DFT results

formula  space group  system  theory  result  observed
RbLiCu2Te2  P-3m1  neutral Te-on-Cu antisite, 24-atom cell  PBE  mean outward displacement of first-shell atoms from the defect site -0.023 Å; largest displacement magnitude among host-lattice atoms 0.480 Å  -
NiFe  P$\bar{6}$m2  -  PBEsol  D(E) averaged from about 0.4 eV below to about 0.4 eV above E$_{F}$ 1.068 states/eV per atom; spin polarisation of the electronic states near the Fermi level -30.72 %; largest single-site spin moment (m$_{max}$) 2.342 μB  NiFe (alloy, Fm-3m): ordered moment = 2.6 μB (for Fe, neutron diffuse scattering)